PBEsol predicts that LaZr2Ir2 [I4/mmm] (at a pressure of 3 GPa) has a volume of 21.8 Å³ per atom.
GW (G₀W₀@HSE06) predicts that h-boron nitride [P63/mmc] (uniaxial ε_[1-100] = +3.6%, ε⊥ = 0) has a calculated smallest direct gap of 6.659 eV. As measured, BN (hexagonal layered, P63/mmc) has a smallest direct gap of 6.36 eV (film, 300 K, photocurrent excitation spectroscopy).
PET-OMAD-S (machine-learned potential) predicts that SrMg2InSn [I4mm] has a formation energy of -0.41 eV per atom.
HSE06 predicts that ordered MgS0.2Te0.8 [I-4m2] has a calculated smallest direct gap of 3.011 eV.
SevenNet-0 (machine-learned potential) gives LaCr2Si2C [P4/mmm] (uniaxial strain ∥ [001]: -1%) (remark: without LO-TO splitting) a highest zone-center phonon frequency of 384 cm⁻¹.
HSE06+D3(BJ) gives Pt5S3Se5Te2 [P3m1] (at a pressure of 8 GPa) a calculated band gap of 0.00 eV.
PBEsol gives Na2LaScTe4 [P2/m] (remark: doubtful) a mean electronic relative permittivity of 8.379 and a long-wavelength refractive index (mean over directions) of 2.895.
PBEsol gives HfFeIrAl [F-43m] (fixed HfFeIrIn cell) (remark: doubtful; without LO-TO splitting) a highest zone-center phonon frequency of 245 cm⁻¹.
r2SCAN predicts that NaLiH4O2BrI [Pm] (at 4 GPa) has a lowest optical phonon at the zone centre (negative if imaginary) of 74.53 cm⁻¹, a mean electronic relative permittivity of 2.974 and a long-wavelength refractive index (mean over directions) of 1.724.
HSE06 gives γ′-tetrairon nitride [Pm-3m] a net magnetic moment of 2.26 μB per atom. As measured, it has a saturation moment per atom of 1.8 μB.
r2SCAN gives NaK2P [Fm-3m] (remark: without LO-TO splitting) a highest zone-center phonon frequency of 166 cm⁻¹.
PBEsol gives Rb2MgGeTe4 [I-42m] a volume of 34.0 Å³ per atom.
r2SCAN gives Mo2RuNi [Cmmm] a density of 10.57 g/cm³, a mean distance to the nearest neighbour of 2.676 Å, a lattice constant a of 5.352 Å, a lattice constant b of 7.554 Å, a lattice constant c of 2.732 Å and a shortest distance from Ru to another atom of 2.676 Å.
r2SCAN+rVV10 gives ordered Ge0.5Si0.5O2 [P2221] (fixed SnSiO4 cell) a calculated smallest direct gap of 4.500 eV.
GAM predicts that Ti3Ir2ZnGaAl2 [Amm2] has a density of states within about 0.2 eV of the Fermi level of 0.776 states/eV per atom.
r2SCAN+rVV10 predicts that NbIr2Al [Fm-3m] has a volume of 15.2 Å³ per atom.